Computed values

compound  space group  case  method  mean atomic volume [A^3/atom]  measured
rhombohedral Ga3Co4Ge  R3, no. 146  -  r2SCAN  12.2  -
TlTb5Te4  I4/m  -  r2SCAN  29.7  -
monoclinic GaCdCuS3  Cm, no. 8  -  HSE06+D3  20.1  -
CaSn3S4  Pm  -  r2SCAN+rVV10  24.0  -
orthorhombic InI (indium monoiodide)  Cmcm, no. 63  -  optB86b-vdW  36.5  volume 37.20 Å³/atom (diffraction)
monoclinic W7Zr24N48Te  Cm, no. 8  -  r2SCAN  12.5  -
GeAs4S8  F-43m  -  r2SCAN+rVV10  22.2  -
monoclinic NbZrTe4  C2/m, no. 12  -  r2SCAN+D4  29.2  -
rhombohedral BaCa2As2O8  R-3, no. 148  -  r2SCAN+rVV10  13.3  -
monoclinic Cu2FeSc8  C2/m, no. 12  -  revTPSS  19.5  -
orthorhombic Sn24O47  Amm2, no. 38  no spin  HSE06  12.2  -
tetragonal ZnCdSe2  I-42d, no. 122  -  r2SCAN  25.6  -